AM05 run on HfSiO₄ (space group No. 46), uniaxial strain ε = +0.5% along [100] finished: m_e* = 2.13 m_0
GGA-PBEsol run on Ni₃Fe (space group No. 166), under biaxial strain of +1% in the (112̄0) plane, other dimensions fixed finished: magnetization M = 1.1 μ_B/atom [observed: unstrained Ni3Fe (Pm-3m): saturation moment per atom 1.183 μB (magnetic induction)]
PET-OMat-S (machine-learned potential) run on Cd₄Zn₄S₇Se (space group No. 156) finished: lowest zone-center optical phonon frequency (negative if imaginary) = 23.82 cm-1
AM05 run on wurtzite AlSb (space group P63mc) finished: calculated band gap = 1.0 eV [observed: AlSb (sphalerite, F-43m): band gap 1.6 eV (298 K)]
MACE-MPA-0 (machine-learned potential) run on AgCuIn (space group No. 107), uniaxial strain ε = -0.5% along [001] finished: mean atomic volume = 17 Å³ per atom
PBE+U run on LiCr3Al8O17 (space group Cm) finished: a = 9.889 Å, b lattice parameter = 5.734 Å, c = 12.08 Å, angle β between the conventional lattice vectors a and c = 105.8 deg
PET-OMat-S (machine-learned potential) run on Ta₅C₂N₃ (space group No. 166) finished: K_0 = 308 GPa
GGA-PBEsol run on YGa₂AlN₄ (space group No. 111) finished: lowest zone-center optical phonon frequency (negative if imaginary) = 165.4 cm-1
GGA-PBEsol run on Fe₈PtNi₃ (space group No. 164), uniaxial strain ε = +1.5% along [0001] finished: mean atomic volume = 12 Å³ per atom
MACE-MPA-0 (machine-learned potential) run on YGa₂ (space group No. 191) finished: K_0 = 74 GPa
GGA-PBEsol run on AlBiFe₂O₆ (space group No. 146), uniaxial strain ε = +0.75% along [0001] finished: magnetization M = 0.0 μ_B/atom
GGA-PBEsol run on Ta2Ru2Ni3Si8 (space group R3m), +1% biaxial strain in the (0001) plane finished: density of electronic states g(E) within roughly 0.4 eV on either side of the Fermi level = 0.481 states/eV per atom, E(ε) − E(0) = 1.608 meV per atom, avg. in-plane stress (+ = tension) = 1.755 GPa